First-principles data

Al₄Ru₅Mn(110) surface [P4/mmm], 6.3 Å film; PBEsol; theoretical band-gap energy: 0.00 eV
BaBF₅ [Pmn2₁]; sX-LDA; theoretical band-gap energy: 9.72 eV
Pt₄Co₃W₂ [C2/m]; PBEsol+SOC; theoretical band-gap energy: 0.00 eV
TlOCl [Pmmn], 2D slab, 3 layers; vdW-DF3-opt2; theoretical band-gap energy: 0.90 eV
Sn₃Nb₂S₁₀ [C2/m], 2D slab, 1 layer; HISS (remark: doubtful: differences from other cells or methods may come from unequal k-meshes, smearings or other settings); theoretical band-gap energy: 0.52 eV
FePd3 [R-3m], (11-20) surface, 4.1 Å film; HSE06; theoretical band-gap energy: 0.00 eV; vs measured: bulk FePd3 (Pm-3m): band gap 0 eV (a metal, no gap)
CuZrGe [Pnma]; LDA; theoretical band-gap energy: 0.00 eV
AlCr₄ [I4/m]; PBEsol+SOC; theoretical band-gap energy: 0.00 eV
Bi3SbSi6S18 [P3]; DSH; theoretical band-gap energy: 3.20 eV
ScGeSe3 [Cmc21]; LDA (VWN); theoretical band-gap energy: 0.00 eV
FeMnYSi₂(100) surface [I4̄m2], 5.8 Å film; HSE06; theoretical band-gap energy: 0.00 eV
Ga₂In₂Ba(100) surface [I4/mmm], 7.1 Å film; PBEsol; theoretical band-gap energy: 0.00 eV
Co₂Hf₃Sc₂ [P1̄]; HSE06; theoretical band-gap energy: 0.00 eV
In₃AuCo(112̄0) surface [P3m1], 6.7 Å film; r2SCAN; theoretical band-gap energy: 0.00 eV
AlLiSe₂(010) surface [Pna2₁], 4.1 Å film; HSE06; theoretical band-gap energy: 3.75 eV; vs measured: bulk AlLiSe2 (Pna21): band gap 3.6 eV (powder, optical band gap)
Nb5Ru6Pt [Immm]; PBEsol; theoretical band-gap energy: 0.00 eV
Ag2AlF5, (010) film, about 14 Å thick (on the ordered crystal's own axes), with Cl for the outermost F; HSEsol; theoretical band-gap energy: 2.60 eV
Li₂NaAsO₄ [Pmn2₁]; HSE06; theoretical band-gap energy: 6.16 eV
RhCr(110) surface [P4/mmm], 7.4 Å film; PBEsol+DMFT; theoretical band-gap energy: 0.00 eV
Ba2Cu2HfS5 [C2/m], (010) surface, 5.8 Å film; PBEsol; theoretical band-gap energy: 0.00 eV
Al₂Fe₈Si [C2/m]; r2SCAN; theoretical band-gap energy: 0.00 eV
Sn₅GaMg₄(101) surface [P4/mmm], 9.9 Å film; HSE06; theoretical band-gap energy: 0.00 eV
Al₄CuNi₂(112̄0) surface [R3̄m], 8.1 Å film; HSE06; theoretical band-gap energy: 0.00 eV
AuSn4Sb2 [C2/m]; v2-sregTM; theoretical band-gap energy: 0.00 eV